Formula; Symmetry; System; Functional; V/N [Å^3/atom]; observed
CdSnSTe; I-4m2; -; r²SCAN; 26.3; -
Rh3Te2; R32; -; PET-OMat-S (machine-learned potential); 20.5; Rh3Te2 (Cmcm): volume = 17.70 Å³/atom (diffraction)
phosphonium bromide; P4/nmm; -; rev-vdW-DF2; 12.8; -
Ni8CuAu3; P-6m2; -; EAM (force field); 12.9; -
FeNiHf2O6; R3; -; GGA-PBEsol; 11.2; -
Ag2SbGaTe4; Fmm2; -; GGA-PBEsol; 31.2; -
Zn6S2Te3Se; P1; at p = 1 GPa; Stillinger-Weber (force field); 24.4; -
TiCoPtAl; F-43m; -; MACE-MPA-0 (machine-learned potential); 13.9; -
Hf5Ni3; P4/mmm; -; BEEF-vdW; 17.7; -
ordered Cd0.6Mg0.4Se0.6Te0.2S0.2; Cm; -; r²SCAN; 28.2; -
layered perovskite Sr2MoO4; I4/mmm; -1% strain applied along the [001] axis; GGA-PBEsol; 13.7; -
ordered Zr0.5Ti0.5PdSi2; Pm; -; PET-OMAD-S (machine-learned potential); 15.2; -